At the r2SCAN level, Zr2Nb2Ge3 (C2/m) shows a volume of 18 Å³ per atom.
According to MACE-MPA-0 (machine-learned potential), Fe$_6$Co$_2$MnNi (P4mm, No. 99) has a volume of 12 Å³ per atom.
According to TPSS, MgCd2SSe2 (Imm2) has a volume of 27 Å³ per atom.
At the PBEsol level, Ti5Nb (P6/mmm) shows a volume of 17 Å³ per atom.
At the r2SCAN level, ScAl$_2$BN$_4$ (P2/m, No. 10) shows a volume of 9 Å³ per atom.
At the r2SCAN level, CoPtGeSi$_3$ (R3m, No. 160) shows a volume of 15 Å³ per atom.
According to MACE-MPA-0 (machine-learned potential), Bi$_2$InO$_4$F (C2/m, No. 12) (biaxially strained by -0.8% in the (001) plane) has a volume of 14 Å³ per atom.
At the r2SCAN+D3(BJ)-ATM level, SnSb$_6$Te$_{10}$ (R-3m, No. 166) shows a volume of 33 Å³ per atom.
According to PET-MAD-S 1.6 (machine-learned potential), SbTeSe3 (P21/m) (at 6 GPa) has a volume of 25 Å³ per atom.
At the r2SCAN level, Y$_2$SiWO$_8$ (I-4, No. 82) shows a volume of 12 Å³ per atom.
According to SevenNet-0+D3(BJ) (machine-learned potential), ordered InAs$_{0.2}$Sb$_{0.8}$ (I-4, No. 82) has a volume of 34 Å³ per atom.
According to r2SCAN, cesium copper tribromide (P6$_3$/mmc, No. 194) has a volume of 31 Å³ per atom. Measurements on CsCuBr3 (C2221) find a volume of 30.98 Å³/atom (diffraction).
According to r2SCAN, Sr$_4$OSe$_3$ (P4/mmm, No. 123) has a volume of 28 Å³ per atom.
At the Stillinger-Weber (force field) level, Zn$_5$Te$_2$SSe$_2$ (P1, No. 1) (P1 ordering, 39% unlike pairs) shows a volume of 24 Å³ per atom.
According to r2SCAN, Ba$_2$PbS$_3$ (P-3m1, No. 164) (P-3m1 ordering, 33% unlike pairs) has a volume of 31 Å³ per atom.
At the r2SCAN level, Co$_2$PdSi$_2$ (P4/mbm, No. 127) shows a volume of 12 Å³ per atom.